DFT results

| formula | symmetry | system | theory | volume [Å³ per atom] | experimental value |
|---|---|---|---|---|---|
| LaYAl2O6 | Imm2 | pressurized to 12 GPa | r2SCAN | 10.0 | - |
| Ti3Ru4Zn | R-3m | - | PET-OMat-S (machine-learned potential) | 14.4 | - |
| silicon tetraiodide | I-42m | - | PBEsol+D3(BJ) | 37.1 | SiI4 (Pa-3): volume = 42.98 Å³/atom (diffraction) |
| Ba2IrN6 | Fm-3m | - | MACE-MPA-0 (machine-learned potential) | 18.7 | - |
| In4AuSb5 | R-3m | - | PBEsol | 26.5 | - |
| NaCdI3 | R-3 | +2% biaxial strain in the (0001) plane | PBEsol | 36.3 | - |
| PtO | P63mc | - | MACE-MPA-0 (machine-learned potential) | 12.8 | PtO (P42/mmc): volume = 12.34 Å³/atom (diffraction) |
| CuBi2S3F | P21/m | - | PBEsol | 19.6 | - |